We ran r²SCAN+SOC on HfIn2Ga [I-4m2] and found that its mean atomic volume is 20.4 Å³/atom.
When HfTaPd10 [C2/m] is calculated with PET-OMat-S (machine-learned potential), the mean atomic volume is 15.7 Å³/atom.
When MgMn3AuSn [R3m] is calculated with N12 (remark: not the ground state; doubtful), the mean atomic volume is 14.6 Å³/atom.
We ran TM on ZrPd2Ga [Fm-3m] and found that its mean atomic volume is 16.3 Å³/atom.
We ran optB88-vdW on Ti2CuAg3 [P-6m2] and found that its mean atomic volume is 16.2 Å³/atom.
When In2GaNAs2 [Imm2] is calculated with PET-OMAD-S (machine-learned potential), the mean atomic volume is 21.4 Å³/atom.
We ran AM05 on LaCu2Ga3 [P6/mmm] (ε_biax = +0.8% in the (10-10) plane) and found that its mean atomic volume is 17.0 Å³/atom.
When RbCdYBr5Cl [P1] (ε_[001] = +1%, uniaxial) is calculated with r2SCAN meta-GGA, the mean atomic volume is 37.3 Å³/atom.
When Hf2W3Mn [R-3m] is calculated with GGA-PBEsol, the mean atomic volume is 16.8 Å³/atom.
When CuCdSn2Sb4 [I-4] is calculated with HSE06 hybrid DFT, the mean atomic volume is 32.2 Å³/atom.
When V2CuS4 [Imm2] (at p = 20 GPa) is calculated with HSE06 hybrid DFT, the mean atomic volume is 13.9 Å³/atom.
We ran r2SCAN meta-GGA on LiZnSbO4 [I-4] and found that its mean atomic volume is 13.8 Å³/atom.
When Rb3HCl2 [P-3m1] is calculated with PET-MAD-S 1.6+D3(BJ) (machine-learned potential), the mean atomic volume is 32.4 Å³/atom.
When cubic CsCdCl3 [Pm-3m] is calculated with WC, the mean atomic volume is 28.1 Å³/atom. In the lab, it shows a volume of 28.12 Å³/atom (diffraction).
When KNa2Au3As2 [R-3m] is calculated with LAK, the mean atomic volume is 26.0 Å³/atom.
We ran HSE06 hybrid DFT on SrPbHgO2ICl [Cm] and found that its mean atomic volume is 25.3 Å³/atom.
We ran PET-OMat-S (machine-learned potential) on ordered ScSe0.5S0.5 [P63/mmc] and found that its mean atomic volume is 19.2 Å³/atom.
When WMoS4 [P-6m2] (+1.5% biaxial strain in the (0001) plane) is calculated with r²SCAN+D3(BJ), the mean atomic volume is 18.4 Å³/atom.
When PdAu2In [P4/mmm] is calculated with r2SCAN meta-GGA, the mean atomic volume is 17.5 Å³/atom.
When Sc3SiTe2 [Immm] is calculated with GGA-PBEsol, the mean atomic volume is 22.9 Å³/atom.
We ran HSEsol on SrMg2Au [Cmcm] and found that its mean atomic volume is 25.7 Å³/atom.
We ran PET-OMat-S (machine-learned potential) on GdCu4In [F-43m] and found that its mean atomic volume is 16.0 Å³/atom.
We ran SevenNet-0+D3(BJ) (machine-learned potential) on As2OSeS [P1] and found that its mean atomic volume is 20.6 Å³/atom.
We ran r2SCAN meta-GGA on CaPd2PSi [I4mm] and found that its mean atomic volume is 16.9 Å³/atom.
We ran PET-MAD-S 1.6 (machine-learned potential) on Hg7Se2Te5 [R3m] and found that its mean atomic volume is 33.9 Å³/atom.
We ran GGA-PBEsol on BeZn2Te3 [P3m1] (at p = 1 GPa) and found that its mean atomic volume is 25.5 Å³/atom.
When Na2SnGeI6 [R3] is calculated with HSE06 hybrid DFT (remark: doubtful: this method may have relaxed the cell to another structure than the given one), the mean atomic volume is 41.8 Å³/atom.
We ran PET-OMAD-S+D3(BJ) (machine-learned potential) on In7P2As3Sb2 [R3m] and found that its mean atomic volume is 28.2 Å³/atom.
We ran PET-OMat-S (machine-learned potential) on Ge13C [I-4m2] and found that its mean atomic volume is 22.0 Å³/atom.
When ZnGa2STe2Se [P1] (ε_biax = +1.6% in the (100) plane) is calculated with PET-MAD-S 1.6 (machine-learned potential), the mean atomic volume is 27.3 Å³/atom.
We ran DFT-LDA on ordered As0.5P1.5Bi [Cm] (remark: doubtful: it relaxed to a cell whose proportions differ from the given one's by over 8%) and found that its mean atomic volume is 24.2 Å³/atom.
When Pt3InC [Pm-3m] is calculated with HSE06 hybrid DFT, the mean atomic volume is 14.9 Å³/atom.